Ba3SiO5 (I4/mcm), As on Si's site by r2SCAN with HSE06 band edges (remark: further charges may be stable) -> zero phonon line (hole capture at charge -1) 2.64 eV, relaxation energy (hole capture at charge -1) 1.37 eV, mean phonon energy (hole capture at charge -1) 50 meV, lower bound on the Huang Rhys factor (hole capture at charge -1) 27.3, classical barrier to nonradiative capture (hole capture at charge -1) 0.29 eV, emission peak if radiative (hole capture at charge -1) 1.27 eV
2H-copper scandium oxide, point defect Sc(Cu) by hybrid DFT (HSE06) -> transition level above valence band (+2/+1) 1.95 eV, transition level below conduction band (+2/+1) 1.72 eV, transition level above valence band (+1/0) 2.71 eV, transition level below conduction band (+1/0) 0.96 eV, transition level above valence band (0/-1) 2.88 eV, transition level below conduction band (0/-1) 0.79 eV
Pu3Co(0 1 0) (Cmcm), top layer Pu, then 2 Pu by DFT (r2SCAN) -> moment within spheres of topmost atoms (Pu) 5.19 μB, moment within spheres of topmost atoms (Co) 1.18 μB
Tl3VSe4 (I-43m), point defect H(i), in the growth that favours it most by r2SCAN+rVV10 with HSE06 band edges -> formation energy with Fermi level in mid gap 1.40 eV
BaAg6F12(01-12) (R-3m), top layer 2 F (out of AgF2), then Ag (out of AgF2) and 2 F, from the bulk band edges by hybrid DFT (HSE06) -> electron affinity 6.72 eV
BiMnS2Cl(0 0 1) (Pnma), top layer Mn, then S, from the bulk band edges by DFT (r2SCAN) -> ionization potential 6.27 eV
ordered Ga0.875Al0.125P (F-43m), point defect Si(Ga), site 4a at 0 0 0, in the growth that favours it most by r2SCAN with HSE06 band edges -> formation energy with Fermi level at valence band top (charge +1) -0.95 eV, formation energy with Fermi level at valence band top (charge 0) 1.28 eV, formation energy with Fermi level at valence band top (charge -1) 3.75 eV
Sr2YTaO6 (strontium yttrium tantalate) (I4/m) by DFT (r2SCAN) -> theoretical least direct gap 4.49 eV, theoretical band gap with spin-orbit coupling 4.36 eV [measured: Sr2YTaO6 (P21/c): optical gap 4.7 eV (at room temperature, from the onset of optical absorption)]
BaTiF6 (barium hexafluorotitanate) (R-3m), point defect Ta(Ti) by DD-RSH-CAM (remark: further charges may be stable) -> transition level above valence band (+1/0) 7.92 eV, transition level below conduction band (+1/0) 2.67 eV
Bi3ScO6 (R-3), point defect Vac(O), site 18f at 0.05 0.2 0.39 by r2SCAN with HSE06 band edges (remark: further charges may be stable) -> emission width at 300 K (hole capture at charge 0) 0.49 eV
La3BeVS7 (P63), (10-10) surface, ending in La over S, S and BeS by DFT (r2SCAN) -> tensile surface stress averaged over directions 0.4 N/m
SrP2 (P21/c), point defect Se(P), site 4e at 0.29 0.63 0.93, in the growth that favours it most by r2SCAN with HSE06 band edges -> formation energy with Fermi level at valence band top (charge +1) 1.62 eV, formation energy with Fermi level at valence band top (charge -1) 3.16 eV